[BEEF-vdW] KAuC₂ (#123), (110)-oriented surface, film thickness 6.0 Å: CBM depth below vacuum = 2.78 eV
[DFT (PBEsol)] InBi (P63mc), (11-20) surface, 7.1 Å film: CBM depth below vacuum = 4.12 eV
[r2SCAN meta-GGA] CaAg₂SnS₄ (#121), (100)-oriented surface, film thickness 12.2 Å: CBM depth below vacuum = 4.03 eV
[r2SCAN meta-GGA] tungsten diselenide, indium-on-tungsten substitution in a sheet, site fraction 1/12: CBM depth below vacuum = 4.85 eV
[DFT-LDA] Rb₂CdF₂Cl₂ (#139), (100)-oriented surface, film thickness 4.6 Å: CBM depth below vacuum = 2.48 eV
[DFT-LDA] wurtzite boron phosphide, (101̄0)-oriented surface, film thickness 16.5 Å: CBM depth below vacuum = 4.71 eV
[DFT-LDA] tin selenide (#11), 2D slab, 4 monolayers (remark: doubtful: the cells may differ in a second way, such as a distortion that only some of them made, so their differences needn't come from the stated change): CBM depth below vacuum = 4.07 eV [expt.: SnSe (orthorhombic (GeS-type, Pnma)): electron affinity = 4.03 eV ((100) face, photoemission plus optical absorption)]
[DFT (PBEsol)] Cs₂ThI₆ (#225), (111)-oriented surface, film thickness 20.6 Å: CBM depth below vacuum = 2.80 eV
[DFT (PBEsol)] Pb2STe (R3m), (11-20) surface, 8.5 Å film: CBM depth below vacuum = 3.52 eV
[optB88-vdW] silver tetrachloroaurate (#15), 2D slab, number of layers: 1: CBM depth below vacuum = 5.90 eV
[PBEsol+SOC] NdTeCl, thin film exposing the (001) face, approximately 8 Å thick: CBM depth below vacuum = 5.44 eV
[r2SCAN meta-GGA] ordered In₀.₄Al₀.₆Sb (#44), (100)-oriented surface, film thickness 8.9 Å: CBM depth below vacuum = 3.89 eV
[HSE06+D3(BJ)] At₂Br (#5), 2D slab, 2 monolayers: CBM depth below vacuum = 4.87 eV
[HSE06 hybrid DFT] FeMoO₄Cl (#129), 2D slab, number of layers: 1 (remark: not the ground state): CBM depth below vacuum = 6.08 eV
[r2SCAN+D3(BJ)] ordered InSe₀.₅S₀.₅ (#31), 2D slab, 2 monolayers: CBM depth below vacuum = 4.44 eV
[EV93] ordered Cd₀.₅Hg₀.₅Te (#122), (110)-oriented surface, film thickness 6.9 Å: CBM depth below vacuum = 3.49 eV